Computed values

When Ta4IrCu3Al4 (Amm2) (at 10 GPa) is calculated with PBEsol, the volume is 13.8 Å³ per atom.

We ran r2SCAN on Hg<sub>5</sub>MgS<sub>2</sub>Te<sub>4</sub> (P3m1) (biaxially strained by -1.2% in the (0001) plane) and found that its volume is 31.5 Å³ per atom.

When TiLa<sub>3</sub>O<sub>4</sub>Cl<sub>5</sub> (Pnma) (biaxially strained by -3% in the (100) plane) is calculated with HSE06, the volume is 18.9 Å³ per atom.

When Cs2SnIClBr2 (Pm) is calculated with r2SCAN+rVV10, the volume is 44.4 Å³ per atom.

When CoRuV<sub>6</sub> (Pm-3) is calculated with SevenNet-l3i5 (machine-learned potential), the volume is 13.1 Å³ per atom.

We ran SG4 on Ga<sub>2</sub>TaZr<sub>3</sub> (P-3m1) and found that its volume is 18.6 Å³ per atom.

When Fe5PtCoNi3 (P4mm) is calculated with PBEsol, the volume is 11.4 Å³ per atom.

We ran r2SCAN on GaMo<sub>2</sub>C MAX phase (P6<sub>3</sub>/mmc) and found that its volume is 13.3 Å³ per atom.

We ran MACE-MPA-0+D3(BJ) (machine-learned potential) on ordered Ga<sub>0.5</sub>Al<sub>0.5</sub>Se (P-6m2) (biaxially strained by -3% in the (0001) plane) and found that its volume is 23.7 Å³ per atom.

Experiment gives Pd3LaB (Pm-3m) a volume of 15.13 Å³/atom (diffraction). When Pd<sub>3</sub>LaB (Pm-3m) is calculated with PBEsol+U, the volume is 16.4 Å³ per atom.

We ran r2SCAN on Au<sub>3</sub>La<sub>4</sub>Ge (Pmm2) and found that its volume is 27.8 Å³ per atom.

When YGe<sub>3</sub> (Cmcm) (under 8 GPa pressure) is calculated with r2SCAN+D3(BJ)-ATM, the volume is 18.8 Å³ per atom.

When Sc5In4Ge (P4/mmm) is calculated with PET-OMat-S (machine-learned potential), the volume is 21.9 Å³ per atom.

We ran r2SCAN on ZnAg<sub>2</sub>GeSe<sub>3</sub>Te (Amm2) and found that its volume is 26.4 Å³ per atom.

When ordered Mg<sub>0.6</sub>Hg<sub>0.4</sub>Te (I-4m2) is calculated with PET-MAD-S 1.6 (machine-learned potential), the volume is 34.4 Å³ per atom.

When Bi<sub>2</sub>InAu<sub>2</sub> (P6<sub>3</sub>/mmc) is calculated with PBEsol, the volume is 25.7 Å³ per atom.